Compound & Space group & Functional & Volume [Å³/atom] & experiment \\
\hline
In$_2$Al$_2$PAs$_3$ & Amm2 & MACE-MPA-0 (machine-learned potential) & 25.5 & - \\
RuCuAl$_2$ & P4/mmm & GGA-PBE & 13.5 & - \\
Zr$_5$ScVTe$_2$ & Amm2 & DFT-LDA & 20.5 & - \\
TiGe$_2$O$_6$ & C2 & GGA-PBEsol & 15.2 & - \\
Mn$_3$Ir & P6$_3$/mmc & CHGNet 0.3.0 (machine-learned potential) & 11.8 & - \\
Ta2SeS4 & C2/m & vdW-DF-cx & 19.8 & - \\
L10 NiCu & - & MEAM (force field) & 11.4 & - \\
ordered Mg$_{0.75}$Cd$_{0.25}$O & Pm$\bar{3}$m & GGA-PBEsol & 10.6 & - \\
Si & - & GGA-PBE & 20.5 & volume = 20.02 Å³/atom (300 K, diffraction) \\
antifluorite Mg2Sn & Fm-3m & GGA-PBEsol & 25.5 & volume = 25.73 Å³/atom (diffraction) \\
InAlP2 & P3m1 & rSCAN & 22.9 & - \\
Al$_2$B$_3$As$_2$P$_3$ & Cm & PET-MAD-S 1.6+D3(BJ) (machine-learned potential) & 15.3 & - \\